Simulation summary

formula; space group; system; functional; calculated smallest direct gap [eV]; measured
SnS2; Fd-3m; (001) surface, 10.5 Å film; HSE06@PBE; 1.747; bulk SnS2 (P-3m1): smallest direct gap = 2.88 eV (optical measurement)
Ga2AlAs3; Imm2; (100) surface, 6.0 Å film; DFT (PBE); 0.796; -
1T-HfSe2; -; isolated sheet, 4L; rVV10; 1.345; bulk HfSe2 (1T, P-3m1): smallest direct gap = 2.02 eV (reflectivity)
tetragonal NiO2; I4/m; -; DFT (LDA); 0.508; -
gamma-SnF2; P41212; (001)-oriented surface, slab thickness = 6.2 Å; DFT (PBEsol); 3.070; -
rhombohedral Al2CS; R3m; -; HSE06@PBE; 2.768; -
trigonal Sc2Ge2Se5; P-3m1; isolated sheet, 2L; hybrid DFT (HSE06); 1.335; -
beta-Ge3N4; -; (0001)-oriented surface, slab thickness = 7.8 Å; HSE06@PBE; 1.768; -
monoclinic PbZnS2; Cm; -; RPBE; 1.682; -
tetragonal ordered Sc0.5In0.5N; P4/mmm; (110)-oriented surface, slab thickness = 9.1 Å; HSEsol; 1.552; -
tetragonal ordered Zr0.5Hf0.5Se2; I-4m2; (100)-oriented surface, slab thickness = 5.3 Å; hybrid DFT (HSE06); 1.682; -
rhombohedral CdGeP2; R3m; (11-20)-oriented surface, slab thickness = 4.0 Å; DFT (PBEsol); 1.324; bulk CdGeP2 (chalcopyrite, I-42d): band gap = 1.72 eV (298 K, direct)
trigonal Al3NPAs; P3m1; (11-20)-oriented surface, slab thickness = 7.3 Å; WC; 1.316; -
diamond cubic Si; -; (110)-oriented surface, 3.9 Å thick hydrogen-passivated film; HSE06@PBE; 2.874; bulk Si (Fd-3m): smallest direct gap = 3.48 eV
orthorhombic ordered Sn0.5Si0.5O2; Cmmm; (010)-oriented surface, slab thickness = 6.4 Å; HSE06@PBE; 3.373; -
Cd2ZnS2Se; Imm2; -; HSE06@PBE; 2.082; -
layered hexagonal AlN; -; -; PBE0@PBE; 5.414; AlN (F-43m): smallest direct gap = 5.93 eV (film, spectroscopic ellipsometry)
rhombohedral ZnSnBr6; R3; isolated sheet, 2L; PBE+D3(BJ); 1.971; -
MgGeN2; R-3m; -; DFT (PBEsol); 2.824; MgGeN2 (Pna21): band gap = 4.28 eV (film, optical transmittance)
orthorhombic InGa2P2As; Imm2; (100)-oriented surface, slab thickness = 6.1 Å; HSE06@PBE; 1.596; -
rhombohedral In5Sb4Bi; R3m; (11-20)-oriented surface, slab thickness = 7.0 Å; PBE+D3; 0.482; -
1T-SnSe2; P-3m1; sheet, 4 layers; PBE+rVV10L; 0.857; bulk SnSe2 (CdI2 type, P-3m1): smallest direct gap = 1.97 eV (single crystal, 77 K, allowed direct transitions, optical absorption edge)
trigonal Ga5AlN6; P31m; (10-10)-oriented surface, slab thickness = 14.4 Å; DFT (r2SCAN); 2.349; -
rhombohedral GaS; R-3m; isolated sheet, 3L; PBE0@PBE; 3.320; GaS (3-layer polytype, R-3m): band gap = 2.55 eV (film, room-temperature photoluminescence)